crystal & space group & case & measured & functional & remark & result \\
\hline
MoNiCa$_4$O$_8$ & #65 & - & - & r2SCAN & - & largest spin moment on one atom 1.660 μB \\
NiCrPO5 & C2/c & - & - & r2SCAN & - & largest spin moment on one atom 2.820 μB \\
MnSrO$_3$ & #194 & moments aligned ferromagnetically & MnSrO3 (Pm-3m): ordered moment 2.6 μB (for Mn, 77 K, neutron diffraction) & PBE & - & largest spin moment on one atom 2.435 μB \\
ReCoPb$_2$O$_6$ & #87 & - & - & PBE+U & doubtful & largest spin moment on one atom 2.754 μB \\
Cr$_4$BiLiO$_8$ & #119 & +3.6% axial strain along [100] at fixed cross-section & - & PBEsol & - & largest spin moment on one atom 2.721 μB; energy relative to the unstrained cell 8.313 meV/atom; uniaxial stress, positive in tension 7.029 GPa \\
CoBiLi$_2$O$_4$ & #8 & - & - & PBE+U & - & largest spin moment on one atom 2.760 μB \\
ScBi2FeO6 & R3 & +0.75% uniaxial strain along [0001] & - & SCAN & not the ground state & largest spin moment on one atom 4.100 μB \\
AlVMnO$_4$ & #74 & - & - & PBE+U & - & largest spin moment on one atom 4.570 μB \\
K2MnPI & Ima2 & spins ferromagnetic & - & PBEsol+U & - & largest spin moment on one atom 4.493 μB \\
MnLa$_2$Ba$_2$O$_6$ & #139 & uniaxially strained by -0.5% along [110] & - & PBEsol & - & largest spin moment on one atom 3.463 μB; energy relative to the unstrained cell 0.200 meV/atom; uniaxial stress, positive in tension -0.687 GPa \\
MnLiF$_3$ & #148 & (11$\bar{2}$0) biaxial strain, ε$_∥$ = -1.5%, ε$_⊥$ = 0 & - & PBEsol & - & largest spin moment on one atom 4.060 μB; energy relative to the unstrained cell 2.304 meV/atom; mean in-plane stress, positive in tension -2.237 GPa \\
MnLiKO$_3$ & #63 & - & - & PBE+U & - & largest spin moment on one atom 2.940 μB \\
GaFeO$_2$Cl$_2$ & - & atomically thin sheet & - & HSE06 & - & largest spin moment on one atom 4.120 μB \\
LiBiCr2O6 & Cmm2 & - & - & PBE+U & - & largest spin moment on one atom 2.140 μB \\
ordered Co$_3$P$_{0.5}$As$_{1.5}$ & #36 & - & - & PBE & - & largest spin moment on one atom 0.600 μB \\
H$_2$InFeO$_4$ & #6 & - & - & PBE+U & - & largest spin moment on one atom 4.177 μB \\
spinel Cr$_2$CoO$_4$ & - & - & - & optB88-vdW & - & largest spin moment on one atom 2.672 μB \\
zircon VGdO$_4$ & - & -2% equibiaxial strain in (110) & - & LAK & - & largest spin moment on one atom 6.701 μB \\
MnMg$_3$Ge$_2$O$_8$ & #14 & - & - & PBE+U & - & largest spin moment on one atom 4.620 μB \\
Li3CrF6 & P-4n2 & - & - & r2SCAN & - & largest spin moment on one atom 2.880 μB \\
NiWO4 & P2/c & -2.4% uniaxial strain along [100] & NiWO4 (P2/c): ordered moment 2.25 μB (for Ni, by neutron diffraction, on a single crystal) & BLYP & - & largest spin moment on one atom 1.548 μB \\
CrI2 & P21 & +4.5% biaxial strain in the (010) plane, other dimensions held & unstrained CrI2 (Cmc21): ordered moment 2.95 μB (for Cr, 8 K, time-of-flight neutron powder diffraction) & r²SCAN+D3(BJ) & - & largest spin moment on one atom 3.841 μB; mean in-plane stress, positive in tension 2.172 GPa \\
Ni$_7$Sr$_2$F$_{18}$ & #2 & - & - & PBE+U & - & largest spin moment on one atom 1.830 μB \\
Al$_2$FeLaO$_6$ & #225 & - & - & WC & not the ground state & largest spin moment on one atom 3.835 μB \\